* Mo5Nb2 (No. 139): SevenNet-l3i5 (machine-learned potential) average volume per atom 16.5 Å³/atom
* In5AlP4Sb2 (P3m1): PET-OMAD-S (machine-learned potential) (remark: without LO-TO splitting) highest-frequency Γ mode without LO–TO splitting 422 cm-1
* Cd2Ga2Sn3 (No. 15), ordered P-1 structure with 75% unlike-atom pairs: PBEsol average volume per atom 23.6 Å³/atom
* Al3As3B5N5 (No. 156): HSE06 density of electronic states g(E) within roughly 0.4 eV on either side of the Fermi level 0.064 states/eV per atom
* C19H14F6N2 (No. 2), under 1 GPa pressure: r²SCAN+D3(BJ) average volume per atom 9.3 Å³/atom [measured: C19H14F6N2 (P-1) at ambient pressure: volume 10.38 Å³/atom (90 K, diffraction)]
* Ta2Se (P4/nmm): TPSS density of electronic states g(E) within roughly 0.2 eV on either side of the Fermi level 0.655 states/eV per atom
* RuCoPtAl (F-43m): WC magnetic moment per atom 0.40 μB/atom
* C10H20MgO12 (P-1): r²SCAN+D3(BJ) (remark: doubtful) directionally averaged hole effective mass (harmonic mean) 4.361 m_e
* cubic perovskite Cl3KMn, (111) in-plane biaxial strain of -1%: G0W0+BSE binding energy of the first direct exciton 1.172 eV, optical gap (lowest bright exciton) 5.624 eV, refractive index n at 589 nm with electron-hole interaction 1.715
* Ca3FeO8Ru (No. 160): r2SCAN density of electronic states g(E) within roughly 0.4 eV on either side of the Fermi level 0.329 states/eV per atom, spin polarization P close to the Fermi level 0.88 %, maximum local spin moment 3.207 μB
* CoFeSi (No. 62), +2.4% biaxial strain in (010), no Poisson relaxation: HISS computed energy band gap 0.00 eV
* MnSn (No. 12): r2SCAN ΔH_f -0.03 eV per atom
* pyrochlore In2O7Si2, (001) in-plane biaxial strain of -1%: GAM average volume per atom 9.8 Å³/atom [measured: unstrained In2O7Si2 (C2/m): volume 11.89 Å³/atom (300 K, diffraction)]
* C26H10N4 (No. 2), under 8 GPa pressure: r²SCAN50 (remark: doubtful: the k-mesh, or the interpolation on it, may be too coarse) computed direct gap E_g,dir 2.257 eV
* HgMg4O5 (No. 12): r2SCAN ΔH_f -2.38 eV per atom
* FeMn2S4 (No. 12): r2SCAN (remark: doubtful: the cell isn't fully relaxed) average volume per atom 16.6 Å³/atom
* AuCsF6 (No. 148): r2SCAN (remark: doubtful) directionally averaged hole effective mass (harmonic mean) 6.725 m_e
* CeCs2I6 (No. 164): DD-r²SCANH computed direct gap E_g,dir 2.736 eV
* Ba2IrO6Sc (No. 123), ordered P4/mmm structure with 67% unlike-atom pairs: r2SCAN computed energy band gap 0.00 eV
* CuNb (No. 129): SevenNet-l3i5 (machine-learned potential) (remark: doubtful: the cell is unstable against strain in DFT) G_Hill 39.19 GPa, Young's modulus (Voigt–Reuss–Hill average) 108.4 GPa, stiffness matrix element C11 182.2 GPa, stiffness matrix element C12 158.7 GPa, stiffness matrix element C13 127.6 GPa, stiffness matrix element C33 202.4 GPa
* Co2CuPd2 (No. 107): EAM (force field) bulk modulus 164 GPa
* Zr2IrRu3 (R-3m), +1.5% biaxial strain in the (0001) plane, other dimensions held: SCAN (remark: doubtful: the average over energy may be far from the value at the Fermi level itself, and can even change the other way) density of electronic states g(E) within roughly 0.2 eV on either side of the Fermi level 1.119 states/eV per atom
* In3Ga3N3PAs2 (P1), at 4.5 GPa: SevenNet-l3i5 (machine-learned potential) average volume per atom 17.8 Å³/atom
* N-Nb2O5 (No. 12): PBEsol computed direct gap E_g,dir 2.046 eV [measured: Nb2O5 (orthorhombic, Pbam): band gap 3.5 eV]
* Ti2MnIn (P4/mmm), at 8 GPa: PBEsol average volume per atom 14.8 Å³/atom
* LaO4W (No. 15), +2% biaxial strain in (010), no Poisson relaxation: r2SCAN density of electronic states g(E) within roughly 0.4 eV on either side of the Fermi level 0.447 states/eV per atom, energy difference ΔE with respect to the unstrained lattice 11.13 meV per atom, average in-plane stress (tensile positive) 6.426 GPa
* HoAl2 (Fd-3m): LDA (remark: not the ground state; doubtful: the cells may differ in a second way, such as a distortion that only some of them made, so their differences needn't come from the stated change) magnetic moment per atom 1.19 μB/atom [measured: net moment 3.05 μB/atom (at 2 K, on a single crystal)]
* S2W (No. 187), under 4.5 GPa pressure: rVV10 directionally averaged hole effective mass (harmonic mean) 0.808 m_e [measured: S2W (single layer, P63/mmc): hole mass 0.39 m_e (monolayer, film, 300 K, parabolic fit of ARPES bands)]
* Y4Co2Sn5 (C2/m), -1% biaxial strain in the (010) plane: PBEsol density of electronic states g(E) within roughly 0.4 eV on either side of the Fermi level 0.647 states/eV per atom, energy difference ΔE with respect to the unstrained lattice 2.123 meV per atom, average in-plane stress (tensile positive) -1.582 GPa
* PtS3Se3Sn2 (No. 156): rev-vdW-DF2 average volume per atom 22.9 Å³/atom
* Au3V (No. 194): PBEsol (remark: not the ground state) stiffness matrix element C13 126.7 GPa, stiffness matrix element C33 248.5 GPa, stiffness matrix element C44 44.34 GPa, maximum local spin moment 2.168 μB, Hill-averaged Poisson ratio 0.391, polycrystalline longitudinal elastic wave velocity v_l 3.642 km/s
* Ge4PdPt6Ru (No. 6): optPBE-vdW density of electronic states g(E) within roughly 0.4 eV on either side of the Fermi level 0.363 states/eV per atom